α-Si3N4 (P31c) | DFT-LDA | V/N: 10.3 Å³ per atom [lab value: volume = 10.49 Å³/atom (diffraction)]
Cd3Zn2SeS3Te (Cm) | optB88-vdW (remark: doubtful: the gap is so narrow that the bands may be inverted) | CBM effective mass: 0.07 m0
sodium silver gold carbide (Na$_{3}$Ag$_{2}$AuC$_{6}$) (C2/m, monoclinic) | DFT (PBEsol) | incompressibility: 45 GPa
MoAlSi (Fdd2) | optB88-vdW | V/N: 14.5 Å³ per atom
Li4SrSb2 (R-3m) | DFT (PBEsol) | wavenumber of the lowest-lying optical phonon at the Brillouin zone centre (negative if imaginary): 65.21 cm⁻¹ | mean high-frequency relative permittivity: 9.589 | n$_{avg}$ (long-wavelength limit, mean over directions): 3.097
yttrium osmium germanide (YOsGe$_{3}$) (I4mm, tetragonal) | DFT (PBEsol) | V/N: 18.9 Å³ per atom
intermetallic Ni$_{2}$RhAl (P4/mmm, tetragonal) | DFT (PBEsol) | wavenumber of the lowest-lying optical phonon at the Brillouin zone centre (negative if imaginary): 174.8 cm⁻¹
ordered Sr$_{0.5}$Ca$_{1.5}$Cu (P4mm, tetragonal) | r²SCAN+SOC | V/N: 30.1 Å³ per atom
intermetallic NiAl$_{3}$ (P$\bar{1}$, triclinic) | optB86b-vdW | electronic DOS in a window of about ±0.4 eV centered on the Fermi energy: 0.456 states/eV per atom
chalcostibite CuSbS$_{2}$ (Pnma, orthorhombic), -0.5% uniaxial strain along [001] | DFT (PBEsol) (remark: without LO-TO splitting) | ω$_{max}$(Γ): 343 cm⁻¹ [lab value: CuSbS2 (orthorhombic chalcostibite, Pnma): highest zone-centre phonon = 332 cm⁻¹ (film, Raman spectroscopy)]
intermetallic Co$_{2}$RhNi$_{3}$Mg$_{6}$ (Immm, orthorhombic) | DFT (PBEsol) | electronic DOS in a window of about ±0.4 eV centered on the Fermi energy: 0.914 states/eV per atom
ordered GaTe$_{0.5}$Se$_{0.5}$ (R$\bar{3}$m, rhombohedral) | BEEF-vdW | electronic DOS in a window of about ±0.2 eV centered on the Fermi energy: 0.478 states/eV per atom | ⟨v$_{F}$⟩: 8.123 10⁵ m/s
hafnium carbide (HfC$_{2}$) (P6/mmm, hexagonal) | PET-OMAD-S (machine-learned potential) | formation enthalpy: 0.63 eV per atom
CuHg2GaS4 (I-42m) | DFT (PBEsol) | incompressibility: 72 GPa
Mg4ZrAg (P4/mmm) | HSE06 hybrid DFT | electronic DOS in a window of about ±0.2 eV centered on the Fermi energy: 0.380 states/eV per atom
CrB-type NbB (Cmcm, orthorhombic), +1.5% biaxial strain in the (010) plane | OFR2 | theoretical bandgap: 0.00 eV [lab value: unstrained NbB (B_f, Cmcm): band gap = 0 eV (a metal, no gap)]
shandite-type Ni$_{3}$In$_{2}$Se$_{2}$, at 16 GPa | SevenNet-0 (machine-learned potential) (remark: without LO-TO splitting) | ω$_{max}$(Γ): 346 cm⁻¹
intermetallic La$_{2}$CdCu (P4/mmm, tetragonal) | r2SCAN meta-GGA | ρ$_{calc}$: 6.959 g/cc | average distance from each atom to its closest neighbor: 3.217 Å | unit-cell parameter a: 3.769 Å | length of lattice vector c: 7.622 Å | mean distance between the cadmium site and the 14 closest atoms: 3.569 Å
scandium nickel germanide (ScNiGe) (P6$_{3}$mc, hexagonal) | PET-OMat-S (machine-learned potential) | V/N: 15.8 Å³ per atom
ruthenium nickel germanide (RuNi$_{2}$Ge$_{3}$) (P4/mmm, tetragonal) | r2SCAN meta-GGA | ρ$_{calc}$: 9.309 g/cc | average distance from each atom to its closest neighbor: 2.542 Å | unit-cell parameter a: 3.010 Å | length of lattice vector c: 8.588 Å | mean distance between the germanium site and the 14 closest atoms: 2.735 Å
AlGa$_{2}$NAs$_{2}$ (Imm2, orthorhombic) | r2SCAN meta-GGA (remark: doubtful: the gap is so narrow that the bands may be crossed or inverted) | theoretical bandgap: 0.02 eV
ordered Mg$_{0.5}$Zn$_{0.5}$S$_{0.75}$Se$_{0.25}$ (Pm, monoclinic), +1.6% uniaxial strain along [010] | r2SCAN meta-GGA | maximum distance from Se to its first-shell neighbors: 2.557 Å | mean ε$_{trans}$: -0.509 %
Ca$_{3}$SeC$_{3}$ (Cmmm, orthorhombic), +0.5% uniaxial strain along [010] | HSE06 hybrid DFT | wavenumber of the lowest-lying optical phonon at the Brillouin zone centre (negative if imaginary): 56.28 cm⁻¹
RbBa2TaO5 (Immm), -1.6% biaxial strain in the (010) plane | r²SCAN+D3(BJ) | wavenumber of the lowest-lying optical phonon at the Brillouin zone centre (negative if imaginary): 63.19 cm⁻¹ | mean high-frequency relative permittivity: 3.899 | n$_{avg}$ (long-wavelength limit, mean over directions): 1.975